hafnium indium carbide MAX phase (biaxial ε∥ = +1.5%, (0001) plane) was studied in DFT-PBE, where its cell volume per atom equals 18.2 A^3/atom.
Al8Se7S (Pm) was studied in DFT (LDA), where its hole conductivity effective mass (directional harmonic mean) equals 0.401 m_e.
PdSnS2 (Imma) was studied in DFT-PBE (remark: doubtful: it includes the strain energy of another functional's geometry), where its formation energy from the elements equals -0.38 eV atom⁻¹.
Within DFT-PBE, CeCsO2 (P4/mmm) (uniaxial [001] strain of +1%) (remark: doubtful) is found to have a density of states within about 0.2 eV of the Fermi energy of 0.870 states/eV per atom and a DOS spin polarization near EF of 82.29 %.
Within DFT-r2SCAN, GeHfO4 (P21/c) is found to have an effective mass of electrons of 0.45 m_e.
TiSi2O6 (C222) (C222 ordering, 33% unlike pairs) was studied in SevenNet-l3i5 (machine-learned potential), where its formation energy from the elements equals -2.84 eV atom⁻¹.
Within CHGNet 0.3.0 (machine-learned potential), ordered Sn0.1Ge0.9 (Imm2) (uniaxial [100] strain of +1.5%) is found to have a cell volume per atom of 25.1 A^3/atom.
NiCoFe2 (P4mm) (+4.5% strain along the [110] axis, no transverse cell relaxation) was studied in DFT-PBEsol, where its net magnetization equals 1.95 Bohr magnetons per atom.
Within GW (G0W0 from PBE), AgO4I (I-42m) (biaxial ε∥ = +1%, (001) plane) is found to have a calculated band gap Eg of 1.71 eV. As measured, unstrained AgO4I (I41/a) has a band gap of 1.69 eV (direct).
tetragonal PbTiO3 (P4mm) was studied in revTPSS, where its cell volume per atom equals 12.4 A^3/atom. Experiment gives PbTiO3 (P4mm) a volume of 12.63 Å³/atom (diffraction).
AlCu3Ni2 (Pm) ((001) biaxial strain, ε∥ = +2.4%, ε⊥ = 0) was studied in PET-OMat-S (machine-learned potential), where its strain energy equals 14.19 meV per atom and its mean in-plane normal stress in the tension-positive convention equals 7.460 GPa.
rock-salt scandium nitride (Fm-3m) was studied in DFT-PBEsol, where its density of states within about 0.2 eV of the Fermi energy equals 0.029 states/eV per atom, its Hill shear modulus equals 167.8 GPa, its polycrystalline Young's modulus (Hill) equals 399.2 GPa, its elastic stiffness coefficient c11 equals 431.5 GPa, its elastic stiffness coefficient c12 equals 106.2 GPa and its elastic stiffness coefficient c44 equals 171.2 GPa.
Within PET-OMat-S (machine-learned potential), PdCoSe2 (R-3m) is found to have a lowest optical-branch frequency at the BZ center (negative for an imaginary mode) of 71.09 cm-1.
Within DFT-PBE, Cr3Ga2C (P4132) is found to have a calculated band gap on the k-point mesh, which may exceed the true gap (0 if below 0.1 eV) of 0.00 eV.
SnSSe (Cc) was studied in DFT-r2SCAN, where its shortest Se nearest-neighbour distance equals 2.539 Å and its distance from Se to its farthest first-shell neighbor equals 2.542 Å.
SnGe2 (P-6m2) was studied in AM05, where its formation energy from the elements equals 0.06 eV atom⁻¹.
CuBaF4 (Cmc21) (-3% strain along the [001] axis, no transverse cell relaxation) was studied in DFT (LDA) (remark: doubtful), where its density of states within about 0.4 eV of the Fermi energy equals 0.296 states/eV per atom, its strain energy equals 5.319 meV per atom and its longitudinal stress in uniaxial tension (+) or compression (−) equals -4.654 GPa.
Th2SbN2 (I4/mmm) (biaxial ε∥ = -2%, (001) plane) was studied in r2SCAN+SOC, where its cell volume per atom equals 22.1 A^3/atom. When unstrained Th2SbN2 (I4/mmm) is measured, the volume is 22.25 Å³/atom (diffraction).
Al2CuCo2 (R3m) was studied in DFT-PBEsol, where its net magnetization equals 0.57 Bohr magnetons per atom.
Li2BiSbO6 (R3) (+1.6% biaxial strain in the (0001) plane, other dimensions held) was studied in DFT-PBEsol, where its calculated Eg (direct) equals 1.711 eV.
Within DFT-PBEsol, ordered ZnSi0.5Ge0.5P2 (Pc) (biaxial ε∥ = +1.2%, (010) plane) is found to have a calculated band gap Eg of 0.91 eV.
ordered W0.5Mo0.5Se2 (P-6m2) was studied in rev-vdW-DF2, where its cell volume per atom equals 20.6 A^3/atom.
AlIn2As3 (I-4m2) (uniaxial [110] strain of -1%) was studied in MACE-MPA-0 (machine-learned potential), where its lowest optical-branch frequency at the BZ center (negative for an imaginary mode) equals 55.83 cm-1.
Within PBE+D3(BJ), α-tin monoxide (biaxial ε∥ = -3.6%, (001) plane) is found to have a calculated band gap Eg of 0.00 eV. In experiments on unstrained SnO (P4/nmm), the band gap is 0.7 eV.